Simulation summary

AlGaSSe₂ (Pmm2), 2 + 2 superlattice
functional: PET-OMat-S (machine-learned potential)
ΔH_f: -0.7 eV/atom

AsS₂SbSc₄ (R3̄m), 2 + 2 superlattice
functional: vdW-DF2
density of electronic states g(E) within roughly 0.4 eV on either side of the Fermi level: 0.463 states/eV per atom

CdMgTe₂ (Pmmn), 2 + 2 superlattice
functional: HSE
computed energy gap: 0.0 eV

Co₄NbTi (F4̄3m), 1 + 1 superlattice
functional: MN15-L
remark: doubtful
computed energy gap: 0.0 eV

AlGaN₂ (P3m1), 1 + 1 superlattice
functional: r²SCAN
electron effective mass: 0.24 m0

VPdIr2Pt2 (Cm), 2 + 2 superlattice
functional: MACE-MPA-0 (machine-learned potential)
cell volume per atom: 15 Å³ per atom

Mo₃Nb₂Ti (Cmmm)
functional: PET-OMat-S (machine-learned potential)
ΔH_f: -0.1 eV/atom

zincblende GeSi
functional: WC
empirical Vickers hardness estimate: 8.510 GPa
speed of sound (longitudinal, polycrystalline): 6.343 km s⁻¹
S-wave velocity of the polycrystalline material: 3.800 km s⁻¹
elastic Debye temperature θ_D: 450.7 K

WNbSe4 (P-6m2)
functional: LDA
density of electronic states g(E) within roughly 0.4 eV on either side of the Fermi level: 0.421 states/eV per atom

Mg2YAg (F-43m)
functional: HSE
cell volume per atom: 23 Å³ per atom

reidite (ZrSiO4) (I41/a)
functional: DD-RSH-CAM
computed energy gap: 7.3 eV
experiment: ZrSiO4 (I41/amd): band gap = 7.1 eV (estimate from synchrotron-excited luminescence spectra)

AgAuIn₄ (P3̄m1), 4 + 4 superlattice
functional: PET-OMAD-S (machine-learned potential)
ΔH_f: 0.0 eV/atom